Sr3YRhO6 (R-3c) was studied in r²SCAN, where its density equals 5.85 g/cm³, its energy above competing phases equals -56 meV/atom and its cohesive energy equals 5.73 eV/atom.

SrLaBr5 (P6_3/m) was studied in r²SCAN, where its computed least direct gap equals 3.51 eV.

Na5LaW4O16 (I41/a) (no spin) was studied in r²SCAN, where its volume equals 14.9 Å³ per atom. In experiments on Na5LaW4O16 (I41/a), the volume is 15.02 Å³/atom (300 K, diffraction).

Within r²SCAN+D4, Li4SeBr2 (Amm2) is found to have a volume of 21.4 Å³ per atom.

Within r²SCAN+rVV10 with independent particles and HSE06's gap, Rb2TeI2Cl4 (I4/mmm) is found to have an electronic permittivity by independent particles of 4.80, a spread of the onset of absorption between polarisations of 0.01 eV, a limiting solar efficiency of a film 500 nm thick of 7.3 % and an absorption coefficient at 589 nm of 0.00 per μm.

SbBr3 (P6_3/mcm) was studied in r²SCAN+rVV10, calibrated, where its isomer shift of ¹²¹Sb equals -9.71 mm/s.

K2GeSiSe4 (I-42m) was studied in r²SCAN+rVV10, where its formation energy equals -0.85 eV per atom.

Within r²SCAN, K2O2 (P-62m) is found to have an electronic permittivity of 2.46, a lowest optical vibration at Γ of 109 cm⁻¹, a highest vibration at Γ, with the longitudinal shift of 854 cm⁻¹ and a mean frequency of the polar vibrations of 172 cm⁻¹.